Simulation summary

formula	space group	case	theory	remark	result	measured
HgZn4S5	I-4	neutral Zn interstitial, 40-atom cell	DFT-HSE06	-	theoretical largest energy gap near the Fermi level 1.411 eV; theoretical energy of the lowest unoccupied state relative to the highest occupied state 1.363 eV	-
Sr2PdZn	R3m, No. 160	-	r²SCAN+D3(BJ)-ATM	-	electronic DOS in a window of about ±0.4 eV centered on the Fermi energy 0.613 states/eV per atom	-
SrV2O6	C2/m, No. 12	-	DFT-r2SCAN	-	volume per atom 13.1 Å^3/atom	SrV2O6 (Pnma): volume = 12.49 Å³/atom (diffraction)
BaAg2Al2	P4/nmm, No. 129	(100) slab, 6.9 Å thick film	DFT-HSE06	doubtful: it includes the strain energy of another functional's geometry	surface formation energy 0.70 J/m²	-
LaFeIrSi2	I-4m2, No. 119	-	DFT-r2SCAN	-	electronic DOS in a window of about ±0.2 eV centered on the Fermi energy 0.498 states/eV per atom	-
BaAgO2	P4/mmm, No. 123	Au substituting for Ag (site 1 of 2), 25% Au doping	TM	-	theoretical energy of the lowest unoccupied state relative to the highest occupied state 0.000 eV	-
LaLuW3O12	Cc, No. 9	-	B1WC	doubtful: it includes the strain energy of another functional's geometry	La2W3O12–Lu2W3O12 mixing energy (C2/c endmembers as reference) 9.554 meV per atom	-
CoNi	P-6m2	-	PBEsol+DMFT	-	long-time d-shell moment in the paramagnet (maximum over sites) 0.925 μB; instantaneous d-shell moment (maximum over sites) 1.647 μB; mass enhancement m*/m 2.333	-
Au8CuIn2	Immm	(001) surface, 5.9 Å film	DFT-r2SCAN	-	mean nearest-neighbour distance 2.769 angstrom; separation of the film's two opposite outermost atomic planes 3.965 angstrom; shortest interatomic distance 2.705 angstrom	-
Hf2Zr2MoC5	R3m	neutral Hf vacancy (site 1 of 2), 30-atom cell, from the pure elements	OFR2	doubtful: it includes the strain energy of another functional's geometry	formation enthalpy 9.27 eV	-
BaAl2O4	P21/m, No. 11	-	DFT-r2SCAN	-	E_form -3.24 eV per atom	BaAl2O4 (P63): formation enthalpy = -2324 kJ/mol (298 K, Kubaschewski's thermochemical tables)
Cs2SnCl2At2	I4/mmm, No. 139	(100) slab, 13.9 Å thick film	DFT-r2SCAN	-	CBM depth below vacuum 2.79 eV	-
MgMnCu2S4	I-42m, No. 121	(100) slab, 13.3 Å thick film	r²SCAN+rVV10	-	magnetization M 0.48 Bohr magnetons per atom	-
LuScS2Br2	Pmm2, No. 25	two-dimensional (2D) nanosheet, 2-layer slab	r²SCAN+D3(BJ)	-	mean nearest-neighbour distance 2.632 angstrom; distance between the outermost atomic planes 13.99 angstrom; mean interlayer distance 8.047 angstrom	-
Al7PSb6	I-4m2, No. 119	B substituting for Al (site 1 of 4), substituted fraction x = 1/14	B3PW91	-	theoretical largest energy gap near the Fermi level 1.762 eV; theoretical energy of the lowest unoccupied state relative to the highest occupied state 1.762 eV	-
Ni9Sn2Sb	P4/mmm, No. 123	Pt substituting for Ni (site 4 of 4), substituted fraction x = 1/36	r²SCAN+rVV10	doubtful: it includes the strain energy of another functional's geometry	substitution energy E_sub -0.19 eV	-